Calculated properties

Compound, Symmetry, Case, Theory, Remark, Computed E_gap [eV], lab value
MgGa2SnN4, Pm, -, HSE06@PBE, -, 2.15, -
(0 0 1)-oriented PdAs2 surface, C2/c, t_film = 5.3 Å, DFT-HSE06, -, 0.00, -
Hf2TiSi3C6, P31m, -, DFT-HSE06, -, 1.76, -
ordered Sb2S1.5Se1.5, P21/m, -, r2SCAN+D3(BJ), -, 1.00, "Sb2S1.5Se1.5 (alloy, Pnma): band gap 1.33 eV (nanostructure, optical absorption)"
ordered Si0.5Sn0.5, P3m1, -, DFT-PBE, -, 0.49, -
MnFe3, C2/m, -, DFT (LDA), -, 0.00, -
ordered Sc0.5In0.5N, P4/mmm, -, DFT (LDA), -, 0.54, -
GeSb2Se4, R3m, -, DFT-HSE06, "doubtful: the step to a band edge, which was taken from another method's bands, may not hold here", 0.29, -
CaCu2Pt3, Cmmm, -, DFT-r2SCAN, -, 0.00, -
Ta2NbVO10, Pm, -, DFT-PBEsol, -, 1.11, -
MnZnTe2, -, "(10-10)-oriented slab, about 11 Å thick, with sulfur in place of the outermost tellurium", DFT-PBE, -, 0.00, -
ordered In0.5Ga0.5S, R3m, "nanosheet, 4-layer stack", DFT (LDA), -, 0.77, -
α-MoO3, Pnma, -, DFT (LDA), -, 1.86, band gap 3.0 eV (orthorhombic layered)
sinoite (Si2N2O), -, "(0 1 0) face, t_film = 5.5 Å", DFT-HSE06, -, 3.92, -
(10-10)-oriented NiAs-type PtSn surface, P63/mmc, t_film = 14.3 Å, DFT-PBEsol, -, 0.00, "bulk PtSn (B8_1, P63/mmc): band gap 0 eV (a metal, no gap)"
Si3Ge2Sn, P3m1, -, DFT (LDA), -, 0.00, -